First-principles data

At the PBEsol level, N₆Zn (space group C2) (-1.6% biaxial strain in the (001) plane) shows a computed direct band gap of 3.396 eV.

At the LAK level, Ag₂S₂Sr (space group I4₁/amd) (-2% uniaxial strain along [110]) shows a computed direct band gap of 2.617 eV.

According to HSE06, Ag₂O₆PV (space group C2/m) (+2% biaxial strain in the (010) plane, other dimensions held) has a computed direct band gap of 3.437 eV.

At the PBEsol level, NaBe4As3 (space group P4/mmm) (remark: doubtful: the gap is so narrow that the bands may be crossed or inverted) shows a computed direct band gap of 0.977 eV.

At the PBEsol level, KRhSe₂ (space group P3̄m1) shows a computed direct band gap of 0.988 eV.

According to r2SCAN, Al4N3P (space group P-43m) (+0.75% biaxial strain in the (001) plane) (remark: doubtful: the gap is so narrow that the bands may be crossed or inverted) has a computed direct band gap of 0.189 eV.

According to HSE06, B₃GaN₄ (space group Pm) (on the lattice of ScB3N4) has a computed direct band gap of 2.819 eV.

At the HSE06 level, germanium monoxide (space group I4/m) shows a computed direct band gap of 2.549 eV.

According to PBEsol, Al₂MgSe₄ (space group P4̄2m) has a computed direct band gap of 2.159 eV.

At the r2SCAN level, Ag₂HgS₂Se₂Sn (space group Fmm2) (-2.4% biaxial strain in the (001) plane) (remark: doubtful: the gap is so narrow that the bands may be crossed or inverted) shows a computed direct band gap of 0.045 eV.

According to PBEsol, CaF2 (space group Pnma) has a computed direct band gap of 7.666 eV. Experiment gives CaF2 (fluorite, Fm-3m) a smallest direct gap of 11.7 eV (single crystal, Γ15-Γ1 interband transition, above exciton peak, reflection spectra).

According to HSE06, Cd₂MgSSeTe (space group Cm) (+3% biaxial strain in the (001) plane) has a computed direct band gap of 1.940 eV, a total energy per atom referenced to zero strain of 9.251 meV atom⁻¹ and a mean in-plane stress (negative in compression) of 1.698 GPa.

At the PBEsol level, 3R-WS2 (space group R3m) (+2.4% biaxial strain in the (0001) plane, other dimensions held) shows a computed direct band gap of 1.600 eV. When unstrained WS2 (3R, R3m) is measured, the smallest direct gap is 2.06 eV (77 K, A exciton transition energy, exciton binding not added).

At the HISS+SOC level, AsBa₄BiO₈ (space group Cmmm) shows a computed direct band gap of 3.576 eV.

According to HSE06, Mg3Te2Cl2 (space group I213) has a computed direct band gap of 3.422 eV.

At the HSE06 level, Br₄CdNa₂ (space group Cmmm) shows a computed direct band gap of 4.380 eV.

At the TASK level, Rb3KI4 (space group Cmmm) shows a computed direct band gap of 7.051 eV.

According to PBEsol, scheelite-type strontium molybdate (space group I4₁/a) has a computed direct band gap of 3.694 eV.

At the GW (G0W0@HSE06) level, Na4BaP2 (space group R-3m) (on the lattice of Na4BaAs2) shows a computed direct band gap of 1.489 eV.

At the HISS level, MgO2 (space group Immm) shows a computed direct band gap of 6.961 eV. In the lab, MgO2 (Pa-3) shows an optical gap of 4.41 eV (nanostructure, UV-Vis absorption).

At the r2SCAN level, Al₂AsP (space group P4̄m2) (at 4 GPa) shows a computed direct band gap of 1.730 eV.

According to HISS+SOC, AgBrCl₃Ga (space group P1) has a computed direct band gap of 5.259 eV.

According to HLE16, kesterite CZTSe (space group I4̄) (-3% uniaxial strain along [001]) has a computed direct band gap of 0.552 eV. When unstrained Cu2ZnSnSe4 (kesterite, I-4) is measured, the band gap is 1.05 eV (direct, at zone centre, diffuse reflectance and transmission).

At the PBEsol+D3 level, copper aluminum ditelluride (space group P4̄m2) shows a computed direct band gap of 0.833 eV. Measurements on CuAlTe2 (I-42d) find a band gap of 2.06 eV.

According to MS-PBEl, YTlGeI6 (space group P312) has a computed direct band gap of 3.087 eV.

According to HSE06, BeZnSe2 (space group P3m1) (-4.5% uniaxial strain along [0001], other dimensions held) has a computed direct band gap of 3.714 eV.

At the HISS+SOC level, AlAsSeSi (space group P3m1) (+2% uniaxial strain along [11-20]) shows a computed direct band gap of 2.560 eV.

At the HSE06 level, AgSSeY (space group P3m1) shows a computed direct band gap of 2.678 eV.

At the GW (G0W0@r2SCAN) level, AuBa₂Bi (space group Fm3̄m) (on the lattice of Ba2AuSb) shows a computed direct band gap of 1.308 eV.

At the optB88-vdW level, Ba₂CdMgSe₆Zn₂ (space group C2/m) (+0.8% biaxial strain in the (010) plane) shows a computed direct band gap of 1.909 eV.

At the LC-ωPBE+SOC level, RbNa2TaSe4 (space group I-42m) (at 2 GPa) shows a computed direct band gap of 7.538 eV.

At the HSE06 level, K₂LiNaSSe (space group Pmm2) (-1% biaxial strain in the (100) plane) shows a computed direct band gap of 3.534 eV.